DFT results

## orthorhombic iridium monosilicide
HSE06 results
lattice constant a: 5.563 Å
lattice constant b: 3.140 Å
lattice constant c: 6.359 Å
measured: a = 5.558, b = 3.211, c = 6.273 Å (diffraction, on the paper's own axes)

## marcasite-type ruthenium diantimonide
revPBE+D3 results
lattice constant a: 5.941 Å
lattice constant b: 6.647 Å
lattice constant c: 3.148 Å
measured: a = 5.951, b = 6.674, c = 3.179 Å (diffraction, on the paper's own axes)

## Re2P (Pnma)
revPBE+D3 results
lattice constant a: 5.518 Å
lattice constant b: 2.908 Å
lattice constant c: 9.955 Å
measured: a = 5.54, b = 2.939, c = 10.04 Å (diffraction, on the paper's own axes)

## face-centered cubic aluminium
HSE06+D3 results
lattice constant a: 3.946 Å
measured: a = 4.05 Å (pure aluminum)

## LuCo3B2 (P6/mmm)
rVV10 results
lattice constant a: 4.966 Å
lattice constant c: 3.031 Å
measured: a = 4.959, c = 3.035 Å (298 K)

## orthorhombic CaCl2 (Pnnm)
r2SCAN0 results
lattice constant a: 6.249 Å
lattice constant b: 6.491 Å
lattice constant c: 4.155 Å
measured: a = 6.24, c = 4.2 Å (on the paper's own axes)

## chalcopyrite copper iron disulfide
MS2 results
lattice constant a: 5.262 Å
lattice constant c: 10.361 Å
measured: a = 5.29 Å (chalcopyrite, 298 K)

## Cr23C6 (Fm-3m)
rVV10 results
lattice constant a: 10.599 Å
measured: a = 10.6 Å

## brown phase BaNd2CuO5
RPBE results
lattice constant a: 6.831 Å
lattice constant c: 5.937 Å
measured: a = 6.695, c = 5.819 Å (diffraction)

## tetragonal zircon bismuth orthovanadate (I4_1/amd)
B3LYP results
lattice constant a: 7.377 Å
lattice constant c: 6.477 Å
measured: a = 7.3, c = 6.457 Å (zircon)

## Tl4CdI6 (P4/mnc)
vdW-DF-cx results
lattice constant a: 9.040 Å
lattice constant c: 9.598 Å
measured: a = 9.231, c = 9.595 Å (293 K, diffraction)

## fluorite terbium(IV) oxide (Fm-3m), 4f electrons in the valence
r2SCAN results
lattice constant a: 5.265 Å
measured: a = 5.22 Å (fluorite type)